Simulation summary

compound & space group & case & functional & result & expt. \\
\hline
Mn$_2$Ni$_5$Pt$_3$ & P4/mmm & - & MACE-MPA-0 (machine-learned potential) & formation energy -0.08 eV per atom & - \\
AlLa$_2$NiO$_6$ & R$\bar{3}$ & ferromagnetic & r2SCAN & lattice constant a 5.419 Å; lattice constant c 13.13 Å; density 6.855 g/cm³; mean distance to the nearest neighbour 2.018 Å & - \\
CdPb$_3$SeTe$_3$ & Cm & - & r2SCAN & shortest distance from Cd to its first shell of neighbours 2.777 Å; longest distance from Cd to its first shell of neighbours 3.783 Å & - \\
AuRbTe$_2$Zn & Cmme & (010) biaxial strain, ε = -2.4% & HSE06 & lattice constant a 6.438 Å; lattice constant b 14.86 Å; lattice constant c 6.994 Å; density 5.987 g/cm³; mean distance to the nearest neighbour 2.866 Å; shortest distance from Au to its first shell of neighbours 2.587 Å & - \\
Nb2Ag & P4/nmm & - & PBEsol & lowest optical phonon at the zone centre (negative if imaginary) 73.91 cm⁻¹ & - \\
As$_2$Cs$_2$Pt & Cmcm & - & PBEsol & bulk modulus 20 GPa & - \\
Mg$_2$O$_5$Sc$_2$ & P6$_3$/mmc & - & r2SCAN & bulk modulus 151 GPa & - \\
CrLiTe$_2$ & P$\bar{3}$m1 & uud spin arrangement & mTASK & largest spin moment on one atom 3.681 μB & CrLiTe2 (P-3m1): ordered moment 2.36 μB (for Cr, 4 K, neutron powder diffraction) \\